Simulation summary

| compound | symmetry | case | theory | average volume per atom [Å^3/atom] | measured |
|---|---|---|---|---|---|
| hexagonal ZnS | - | - | CHGNet 0.3.0 (machine-learned potential) | 20.3 | volume = 19.81 Å³/atom (diffraction) |
| CoWP | Pnma | under an applied pressure of 12 GPa | LDA | 11.3 | - |
| wurtzite ZnO | P6₃mc | +2.4% [0001] uniaxial strain | PBEsol | 11.9 | unstrained ZnO (P63mc): volume = 11.90 Å³/atom (293 K, diffraction) |
| Ru2GeSi | P21 | - | PBEsol | 13.5 | - |
| fluorite-type SrCl2 | Fm-3m | started as fluorite | SevenNet-l3i5 (machine-learned potential) | 29.1 | volume = 28.23 Å³/atom (diffraction) |
| SrNiSnH | P4/nmm | -1.2% isotropic strain within the (100) plane | LDA | 17.8 | - |
| W2MoO9 | Cmmm | +4.5% biaxial strain in the (001) plane | PET-OMat-S (machine-learned potential) | 16.8 | - |
| zinc-blende AlSb | - | +1.5% [001] uniaxial strain | SevenNet-0 (machine-learned potential) | 30.4 | unstrained AlSb (F-43m): volume = 28.86 Å³/atom (diffraction) |
| AlB₃P₄ | P4̄3m | - | LDA | 13.5 | - |
| Li₂PdH₄ | I4/mmm | - | PBE | 9.6 | - |
| alpha-CsCl | Pm-3m | at 0.5 GPa | LDA | 30.5 | CsCl (Pm-3m) at ambient pressure: volume = 34.84 Å³/atom (diffraction) |
| Zr₃N₂O₃ | Cmcm | - | PBE | 14.5 | - |
| ordered Ge₁.₅Si₁.₅N₄ | P6̄ | +1% [0001] uniaxial strain | PBEsol | 11.4 | - |
| V₁₂AlSn₃ | Pmmm | - | r2SCAN | 14.7 | - |
| WS₂ | P2₁/c | - | PBEsol | 16.8 | WS2 (R3m): volume = 17.74 Å³/atom (diffraction) |
| Ca2Sc2CAs2 | P-6m2 | - | r2SCAN | 23.3 | - |